Simulation summary

Q: What does PBE give for Ca3BN3 (P4/mmm)?
A: The lattice parameter along the a axis is 3.571 Å and the lattice parameter c is 8.167 Å.
As measured, it has a = 3.549, c = 8.214 Å (diffraction).

Task: estimate the r²SCAN result for PtIrMo4Nb2 (Pm).
Answer: lattice parameter along the a axis 5.040 Å, lattice parameter b 5.026 Å and lattice parameter c 5.052 Å

Q: What does PBEsol give for AuNi7 (Fm-3m)?
A: The lattice parameter along the a axis is 7.121 Å.

Task: estimate the PBE+D3(BJ) result for GaInSSe (P3m1).
Answer: lattice parameter along the a axis 3.806 Å and lattice parameter c 16.10 Å

Task: estimate the PBE result for In2Ag (P-3m1).
Answer: lattice parameter along the a axis 3.433 Å, lattice parameter c 6.877 Å, ρ 7.987 g cm⁻³, mean nearest-neighbour (NN) spacing 2.943 Å and smallest interatomic separation 2.943 Å

Q: What does r²SCAN give for a N dopant on a C site (N(C)) (next to 3 Nb and 2 Ta) in NbTaC2 (P-6) (dopant: N, 5.56%) (remark: doubtful: the cells may differ in a second way, such as a distortion that only some of them made, so their differences needn't come from the stated change)?
A: The lattice parameter along the a axis is 5.309 Å, the lattice parameter c is 5.986 Å, the average distance from the dopant site to its 5 nearest neighbors is 2.176 Å and the volumetric strain based on volume per atom is -0.294 %.

Task: estimate the r2SCAN+D3(BJ) result for Br substituting for Se in trigonal Se (P3121) (1 in 27).
Answer: lattice parameter along the a axis 4.272 Å, lattice parameter c 5.116 Å, average distance from the dopant site to its 2 nearest neighbors 2.638 Å and volumetric strain based on volume per atom -0.031 %

Q: What does PBEsol give for a Ga dopant on a Si site (Ga(Si)) (site 2 of 5) in GeSi5N8 (Pm) (1 of 10 replaced)?
A: The lattice parameter along the a axis is 7.737 Å, the lattice parameter b is 2.959 Å, the lattice parameter c is 7.740 Å, the average distance from the dopant site to its 4 nearest neighbors is 1.867 Å and the volumetric strain based on volume per atom is 2.204 %.

Q: What does PBE+D3(BJ) give for SnGeSSe3 (Cm)?
A: The lattice parameter along the a axis is 13.37 Å, the lattice parameter b is 3.692 Å, the lattice parameter c is 6.384 Å, the ρ is 5.520 g cm⁻³, the mean nearest-neighbour (NN) spacing is 2.545 Å and the lattice parameter β (conventional cell) is 118.5 °.

Task: estimate the PBEsol result for GeSi5 (P2/m).
Answer: lattice parameter along the a axis 5.462 Å, lattice parameter b 3.874 Å and lattice parameter c 11.60 Å

Task: estimate the PBEsol result for a Ru dopant on a Fe site (Ru(Fe)) in NiFeAs4 (R-3m) (1 of 4 replaced).
Answer: lattice parameter along the a axis 4.118 Å, lattice parameter c 19.43 Å, average distance from the dopant site to its 8 nearest neighbors 2.536 Å and volumetric strain based on volume per atom 1.566 %

Q: What does PBE give for a Zn dopant on a Ge site (Zn(Ge)) (site 2 of 2) in Co3Mn3Ge2 (Amm2) (dopant: Zn, 12.5%)?
A: The lattice parameter along the a axis is 4.151 Å, the lattice parameter b is 5.191 Å, the lattice parameter c is 8.759 Å, the average distance from the dopant site to its 12 nearest neighbors is 2.571 Å and the volumetric strain based on volume per atom is 0.324 %.

Q: What does PBE give for Al2PSb (R3m)?
A: The lattice parameter along the a axis is 4.139 Å and the lattice parameter c is 20.39 Å.

Q: What does PBEsol give for a Fe dopant on a Ni site (Fe(Ni)) in Al4NiCo2Ir (P4/mmm) (1 of 4 replaced)?
A: The lattice parameter along the a axis is 2.892 Å, the lattice parameter c is 11.41 Å, the average distance from the dopant site to its 14 nearest neighbors is 2.634 Å and the volumetric strain based on volume per atom is -0.308 %.

Task: estimate the PBEsol result for a Cd dopant on an Ag site (Cd(Ag)) (site 3 of 4) in AlAgTe2 (Pm) (dopant: Cd, 12.5%).
Answer: lattice parameter along the a axis 7.600 Å, lattice parameter b 7.802 Å, lattice parameter c 7.324 Å, average distance from the dopant site to its 4 nearest neighbors 2.870 Å and volumetric strain based on volume per atom 0.763 %

Q: What does PBE give for a Si dopant on an As site (Si(As)) (next to 4 B) in Al4B4Sb5As3 (P3m1) (1 of 9 replaced)?
A: The lattice parameter along the a axis is 3.883 Å, the lattice parameter c is 26.55 Å, the average distance from the dopant site to its 4 nearest neighbors is 2.204 Å and the volumetric strain based on volume per atom is -0.688 %.

Task: estimate the PBEsol result for an Au dopant on a Pd site (Au(Pd)) in PdCo2 (P-6m2) (dopant: Au, 12.5%).
Answer: lattice parameter along the a axis 2.603 Å, lattice parameter c 12.38 Å, average distance from the dopant site to its 12 nearest neighbors 2.627 Å and volumetric strain based on volume per atom 1.011 %

Task: estimate the rev-vdW-DF2 result for Sb substituting for Te (site 1 of 5) in ScGe2InTe5 (P3m1) (20% Sb).
Answer: lattice parameter along the a axis 4.150 Å, lattice parameter c 17.39 Å, average distance from the dopant site to its 3 nearest neighbors 2.713 Å and volumetric strain based on volume per atom -1.107 %

Q: What does r²SCAN give for hexagonal La2O3 (P-3m1)?
A: The lattice parameter along the a axis is 3.931 Å and the lattice parameter c is 6.120 Å.
When La2O3 (P-3m1) is measured, a = 3.937, c = 6.132 Å (P-3m1 lanthanum oxide, powder XRD).

Task: estimate the PBE result for Pt (Fm-3m).
Answer: lattice parameter along the a axis 3.968 Å
In experiments on Pt (Fm-3m), a = 3.92 Å (cubic).

Task: estimate the LDA result for a Co dopant on a Pt site (Co(Pt)) (site 2 of 3) in PdPt3Si4 (Pm) (8.33% Co-doped, at a (010) biaxial strain of +1.5% (ordered structure's axes)).
Answer: lattice parameter along the a axis 5.622 Å, lattice parameter b 3.460 Å, lattice parameter c 6.016 Å, average distance from the dopant site to its 10 nearest neighbors 2.574 Å and volumetric strain based on volume per atom -1.218 %

Task: estimate the LDA result for SnSiGe2 (P3m1).
Answer: lattice parameter along the a axis 4.082 Å and lattice parameter c 6.738 Å

Q: What does PBEsol give for TiHfCN (R-3m)?
A: The lattice parameter along the a axis is 3.129 Å, the lattice parameter c is 30.44 Å, the ρ is 9.740 g cm⁻³, the mean nearest-neighbour (NN) spacing is 2.186 Å and the smallest interatomic separation is 2.158 Å.

Task: estimate the PBE result for Cd substituting for In (next to 1 P and 3 Sb) in In3PSb2 (P3m1) (1 in 12).
Answer: lattice parameter along the a axis 4.498 Å, lattice parameter c 11.23 Å, average distance from the dopant site to its 4 nearest neighbors 2.746 Å and volumetric strain based on volume per atom -0.706 %

Q: What does PBE give for CuAu-type GaInAs2?
A: The lattice parameter along the a axis is 4.215 Å and the lattice parameter c is 5.997 Å.

Q: What does PBEsol give for a Mn dopant on a Cu site (Mn(Cu)) in Cu2O (P4_2/nnm) ((001)-oriented, in-plane biaxial strain of -1.5%, 1 of 16 sites doped)?
A: The lattice parameter along the a axis is 4.170 Å, the lattice parameter c is 4.356 Å, the average distance from the dopant site to its 2 nearest neighbors is 1.872 Å and the volumetric strain based on volume per atom is 0.728 %.

Task: estimate the PBE result for Si4GeSn3 (Pmm2).
Answer: lattice parameter along the a axis 4.208 Å, lattice parameter b 8.312 Å, lattice parameter c 5.982 Å, ρ 4.295 g cm⁻³, mean nearest-neighbour (NN) spacing 2.508 Å and mean interatomic distance between germanium and its 4 nearest neighbouring atoms 2.562 Å

Task: estimate the PBE result for SnSi3C4 (P3m1) (biaxially strained by +1.5% in the ordered crystal's own (0001) plane).
Answer: lattice parameter along the a axis 3.265 Å and lattice parameter c 10.59 Å

Q: What does PBE give for InHF2 (P4/mmm)?
A: The lattice parameter along the a axis is 4.270 Å and the lattice parameter c is 3.704 Å.

Task: estimate the PBEsol result for a B dopant on a Si site (B(Si)) (site 1 of 2) in 4H-SiC (P6_3mc) (dopant: B, 6.25%).
Answer: lattice parameter along the a axis 3.057 Å, lattice parameter c 10.00 Å, average distance from the dopant site to its 4 nearest neighbors 1.755 Å and volumetric strain based on volume per atom -2.036 %

Q: What does r2SCAN+D3(BJ) give for TiSnSe4 (P2/m)?
A: The lattice parameter along the a axis is 6.001 Å, the lattice parameter b is 3.686 Å and the lattice parameter c is 6.559 Å.